Computed values

compound, space group, system, method, remark, result, measured
LiBiO₃, R3̄c, (0001)-plane biaxial strain: -1%, PBEsol, -, volume 11.9 Å³/atom, -
Cu₃Au₅, I4/mmm, -1.6% strain applied along the [110] axis, EAM (force field), -, "energy relative to the unstrained cell 0.778 meV/atom; uniaxial stress, positive in tension -1.065 GPa", -
β-Sn₃N₄, -, -, r2SCAN, doubtful: the gap is so narrow that the bands may be inverted, mean electron mass 0.09 m_e, -
TaWRu₂Co₂, Imm2, -, PBEsol, doubtful, net moment 0.11 μB/atom, -
CdSnO3, C2/m, -1% biaxial strain in the (010) plane, PBEsol, -, mean electron mass 0.13 m_e, -
CuCo₅Te₈, F4̄3m, -, PBEsol, -, density of states within about 0.4 eV of the Fermi level 0.486 states/eV per atom, -
Co₂IrAg, Pmm2, -, PBEsol, -, volume 13.2 Å³/atom, -
Cd2Hg5S7, R3m, -, PBEsol, -, density 6.803 g/cm³; mean distance to the nearest neighbour 2.541 Å; lattice constant a 4.156 Å; lattice constant c 71.10 Å; mean distance from the S site to its 4 nearest neighbours 2.543 Å, -
W3Ag, Pm-3m, -, PBEsol, -, density of states within about 0.2 eV of the Fermi level 0.539 states/eV per atom; mean Fermi velocity 6.377 10⁵ m/s, -
ordered SnS₁.₇₅Te₀.₂₅, R3m, (0001)-plane biaxial strain: -1%, PBEsol, -, volume 23.9 Å³/atom, -
hexagonal WN, P6̄m2, (0001)-plane biaxial strain: +2%, WC, -, volume 10.5 Å³/atom, unstrained WN (P-6m2): volume = 10.23 Å³/atom (diffraction)
Sn₂ScTaO₆, Fm3̄m, under 5 GPa pressure, HSE06, -, calculated band gap 2.74 eV, -
PbSiCl6, C2, -, PBE+D3(BJ), -, energy of formation -1.16 eV/atom, -
Al2AsSb, P3m1, -1% uniaxial strain along [1-100], LDA, -, lowest optical phonon at the zone centre (negative if imaginary) 39.78 cm⁻¹, -
cubic perovskite BaTiO₃, -, (001)-plane biaxial strain: +1.6%, PBEsol, -, volume 12.9 Å³/atom, unstrained BaTiO3 (Pm-3m): volume = 12.86 Å³/atom (diffraction)
Ta₃WMo₃, R3m, -2.25% biaxial (0001) strain at constant perpendicular cell length, PBEsol, "doubtful: the k-mesh, or the interpolation on it, may be too coarse", density of states within about 0.2 eV of the Fermi level 0.450 states/eV per atom, -